Computed values

We ran DFT-r2SCAN on CeLiKS3 (space group No. 11) and found that its band gap Eg neglecting spin-orbit coupling (r2SCAN) is 1.31 eV. We ran DFT-r2SCAN on C16H13IN2O (space group No. 2) and found that its band gap Eg neglecting spin-orbit coupling (r2SCAN) is 3.22 eV. We ran DFT-r2SCAN on InZnKBr4 (space group No. 11) and found that its band gap Eg neglecting spin-orbit coupling (r2SCAN) is 3.54 eV. We ran DFT-r2SCAN on C15H8ClNO2 (space group No. 2) and found that its band gap Eg neglecting spin-orbit coupling (r2SCAN) is 2.64 eV. When Cu3TlSe2 (space group No. 12) is calculated with DFT-r2SCAN, the band gap Eg neglecting spin-orbit coupling (r2SCAN) is 0.28 eV. When BaSbO3 (space group No. 148) is calculated with DFT-r2SCAN, the band gap Eg neglecting spin-orbit coupling (r2SCAN) is 1.06 eV. When BaSbO3 (breathing-distorted cubic perovskite, Fm-3m) is measured, the smallest direct gap is 2.54 eV (powder, 300 K, diffuse reflectance spectroscopy). When AgMg4As3O12 (space group No. 122) is calculated with DFT-r2SCAN, the band gap Eg neglecting spin-orbit coupling (r2SCAN) is 2.62 eV. We ran DFT-r2SCAN on C2H5ClN6PbS (space group No. 14) and found that its band gap Eg neglecting spin-orbit coupling (r2SCAN) is 3.47 eV. When ZrRb3F7 (space group No. 8) is calculated with DFT-r2SCAN, the band gap Eg neglecting spin-orbit coupling (r2SCAN) is 6.81 eV. We ran DFT-r2SCAN on LaGeN2 (space group No. 15) and found that its band gap Eg neglecting spin-orbit coupling (r2SCAN) is 1.67 eV. We ran DFT-r2SCAN on KSc3Cr2O14H6 (space group No. 166) and found that its band gap Eg neglecting spin-orbit coupling (r2SCAN) is 3.03 eV. We ran DFT-r2SCAN on C12H16N6O6 (space group No. 14) and found that its band gap Eg neglecting spin-orbit coupling (r2SCAN) is 2.33 eV. When Ga4CaSrO8 (space group No. 44) is calculated with DFT-r2SCAN, the band gap Eg neglecting spin-orbit coupling (r2SCAN) is 3.28 eV. We ran DFT-r2SCAN on β-zinc diphosphide (space group No. 14) and found that its band gap Eg neglecting spin-orbit coupling (r2SCAN) is 0.97 eV. When it is measured, the band gap is 1.6 eV (a direct gap, at an unstated temperature, from exciton absorption spectra). We ran DFT-r2SCAN on FrOCN (space group No. 46) and found that its band gap Eg neglecting spin-orbit coupling (r2SCAN) is 4.61 eV. We ran DFT-r2SCAN on CdSiSb2 (space group No. 122) and found that its band gap Eg neglecting spin-orbit coupling (r2SCAN) is 0.65 eV. We ran DFT-r2SCAN on In2Sn3Br8 (space group C2/m) and found that its band gap Eg neglecting spin-orbit coupling (r2SCAN) is 1.85 eV. When ZrCaNa2O4 (space group No. 10) is calculated with DFT-r2SCAN, the band gap Eg neglecting spin-orbit coupling (r2SCAN) is 4.03 eV. When MgZn2As2O8 (space group No. 14) is calculated with DFT-r2SCAN, the band gap Eg neglecting spin-orbit coupling (r2SCAN) is 3.58 eV. When Ba6RhP2Br3 (space group C2/m) is calculated with DFT-r2SCAN, the band gap Eg neglecting spin-orbit coupling (r2SCAN) is 1.81 eV. We ran DFT-r2SCAN on AlKS4 (space group No. 2) and found that its band gap Eg neglecting spin-orbit coupling (r2SCAN) is 1.98 eV. When C8H16O5Sn (space group No. 15) is calculated with DFT-r2SCAN, the band gap Eg neglecting spin-orbit coupling (r2SCAN) is 3.58 eV. We ran DFT-r2SCAN on C9H10N2O4S (space group P21) and found that its band gap Eg neglecting spin-orbit coupling (r2SCAN) is 3.85 eV. We ran DFT-r2SCAN on PbSr4Se5 (space group No. 87) and found that its band gap Eg neglecting spin-orbit coupling (r2SCAN) is 2.50 eV. We ran DFT-r2SCAN on Ga2RaAs2O7 (space group No. 155) and found that its band gap Eg neglecting spin-orbit coupling (r2SCAN) is 4.61 eV. We ran DFT-r2SCAN on CdLi6I8 (space group No. 225) and found that its band gap Eg neglecting spin-orbit coupling (r2SCAN) is 2.75 eV. When Fr2TlYCl6 (space group Fm-3m) is calculated with DFT-r2SCAN, the band gap Eg neglecting spin-orbit coupling (r2SCAN) is 4.47 eV. We ran DFT-r2SCAN on lithium cyanamide (space group No. 139) and found that its band gap Eg neglecting spin-orbit coupling (r2SCAN) is 4.06 eV. We ran DFT-r2SCAN on AgCa2SbO6 (space group No. 11) and found that its band gap Eg neglecting spin-orbit coupling (r2SCAN) is 0.90 eV. When NbTeBr3 (space group No. 13) is calculated with DFT-r2SCAN, the band gap Eg neglecting spin-orbit coupling (r2SCAN) is 0.87 eV. When C10H8N2O8 (space group No. 14) is calculated with DFT-r2SCAN, the band gap Eg neglecting spin-orbit coupling (r2SCAN) is 2.07 eV. We ran DFT-r2SCAN on SrAs2O4 (space group No. 5) and found that its band gap Eg neglecting spin-orbit coupling (r2SCAN) is 4.21 eV.